Simulation summary

vdW-DF-cx predicts that trigonal CClFMo2 (P3m1, no. 156) has a volume of 14 Å³/atom.

r2SCAN+rVV10 gives LiTi2TaS6 (P-3m1) a volume of 18 Å³/atom.

hybrid DFT (HSE06) gives hexagonal NaNbO2 (P6_3/mmc, no. 194) a volume of 11 Å³/atom. Experimentally, it has a volume of 11.01 Å³/atom (diffraction).

r2SCAN+rVV10 predicts that rhombohedral AlMgSbTe (R3m, no. 160) has a volume of 31 Å³/atom.

DFT (r2SCAN) gives cubic LiRh2Zn (Fm-3m, no. 225) a volume of 13 Å³/atom.

r2SCAN+rVV10 predicts that trigonal BaS2Sn2 (P-3m1, no. 164) has a volume of 34 Å³/atom.

DFT-PBEsol predicts that monoclinic In3Pd2Pt4Y3 (C2/m, no. 12) has a volume of 19 Å³/atom.

rev-vdW-DF2 predicts that cubic I4Sn (P-43m, no. 215) has a volume of 45 Å³/atom. When I4Sn (Pa-3) is measured, the volume is 46.07 Å³/atom (diffraction).